{"formula": "AlB2N3", "sg": "P3m1, trigonal", "case": "under uniaxial strain of +1% in the [11-20] direction, other dimensions fixed", "xc": "r2SCAN", "energy relative to the unstrained cell [meV/atom]": 1.126, "uniaxial stress, positive in tension [GPa]": 5.467}
{"formula": "Mg3BeSeTe3", "sg": "Pmm2, orthorhombic", "xc": "HSE06", "computed smallest direct gap [eV]": 2.928}
{"formula": "Pt3HgO6", "sg": "Cmmm", "xc": "HSEsol", "computed band gap [eV]": 1.09}
{"formula": "half-Heusler MgCuSb", "sg": "F-43m, cubic", "xc": "PET-OMat-S (machine-learned potential)", "volume [Å³/atom]": 20.2, "expt.": "volume 19.55 Å³/atom (diffraction)"}
{"formula": "CaIrPtO6", "sg": "P312", "xc": "r2SCAN", "volume [Å³/atom]": 12.9}
{"formula": "Mg3CdO4", "sg": "Imm2, orthorhombic", "xc": "HSE06", "computed band gap [eV]": 3.33}
{"formula": "barium monoaluminate", "sg": "Ama2, orthorhombic", "xc": "DD-RSH-CAM", "computed smallest direct gap [eV]": 7.772, "expt.": "BaAl2O4 (P63): band gap 5.8 eV (approximate)"}
{"formula": "Ti3W5", "sg": "Im-3m", "xc": "OFR2", "density of states within about 0.2 eV of the Fermi level [states/eV per atom]": 1.292}
{"formula": "Li2MgHgBi2", "sg": "P-4m2, tetragonal", "xc": "SOGGA", "lowest optical phonon at the zone centre (negative if imaginary) [cm⁻¹]": 15.54}
{"formula": "YAg", "sg": "P63/mmc, hexagonal", "xc": "MACE-MPA-0 (machine-learned potential)", "remark": "without LO-TO splitting", "top optical phonon [cm-1]": 120}
{"formula": "In5P4As", "sg": "I-4m2", "xc": "HSE06", "computed band gap [eV]": 1.15}
{"formula": "Ca2SiTe4", "sg": "I-42m, tetragonal", "xc": "LAK", "volume [Å³/atom]": 43.8}
{"formula": "IrGe2", "sg": "Fm-3m, cubic", "xc": "HSE06", "volume [Å³/atom]": 17.1}
{"formula": "TiZr2S2Se4", "sg": "C2/m, monoclinic", "case": "(010) plane strained biaxially by +2.25%, remaining dimensions unchanged", "xc": "LDA", "remark": "doubtful: the gap is so narrow that the bands may be crossed or inverted", "computed smallest direct gap [eV]": 0.095}
{"formula": "CoCuAl", "sg": "P4/nmm, tetragonal", "xc": "optB86b-vdW+SOC", "net moment [μB/atom]": 0.42}
{"formula": "Zn2Cd2STe3", "sg": "C2, monoclinic", "xc": "Stillinger-Weber (force field)", "remark": "without LO-TO splitting", "top optical phonon [cm-1]": 411}
{"formula": "Sc3InO6", "sg": "P-3m1", "xc": "PBEsol", "energy of formation [eV/atom]": -3.04}
{"formula": "zinc-blende GaN", "sg": "F-43m", "case": "+1.5% uniaxial strain along [111]", "xc": "PBEsol", "energy relative to the unstrained cell [meV/atom]": 2.773, "uniaxial stress, positive in tension [GPa]": 5.303}
{"formula": "In2Ga2As3Sb", "sg": "P3m1, trigonal", "case": "under uniaxial strain of +1.6% in the [1-100] direction, other dimensions fixed", "xc": "PBEsol", "remark": "without LO-TO splitting", "top optical phonon [cm-1]": 242}
{"formula": "Y2Zn2NiPtGe4", "sg": "C222, orthorhombic", "xc": "BEEF-vdW", "density of states within about 0.4 eV of the Fermi level [states/eV per atom]": 0.255, "energy of mixing from YZnNiGe2 and YZnPtGe2 in the I-4m2 structure [meV/atom]": -4.702}
{"formula": "CaLa2Ir", "sg": "R3m, rhombohedral", "xc": "r2SCAN", "lattice constant a [Å]": 4.201, "lattice constant c [Å]": 29.77, "density [g/cm³]": 5.585, "mean distance to the nearest neighbour [Å]": 3.187, "shortest distance from Ir to its first shell of neighbours [Å]": 2.860, "longest distance from Ir to its first shell of neighbours [Å]": 2.865}
{"formula": "InGaSSe2", "sg": "Cc, monoclinic", "xc": "r2SCAN", "static permittivity": 10.7}
{"formula": "TiTa2Nb3N6", "sg": "P3m1, trigonal", "xc": "OFR2", "energy of formation [eV/atom]": -1.45}
{"formula": "NiAs-type titanium monoselenide", "sg": "P63/mmc, hexagonal", "case": "+2% (11-20) biaxial strain", "xc": "HISS", "volume [Å³/atom]": 16.9, "expt.": "unstrained TiSe (P63/mmc): volume 17.06 Å³/atom (diffraction)"}